First-principles data

Within r²SCAN, magnesium germanium nitride (R3m) (under 5 GPa pressure) is found to have a calculated minimum direct energy gap of 0.706 eV. As measured, MgGeN2 (Pna21) has a band gap of 4.28 eV (film, optical transmittance). Within PBEsol, YSc2InN4 (I-4m2) (under uniaxial strain of -1% in the [001] direction) is found to have a calculated minimum direct energy gap of 0.650 eV.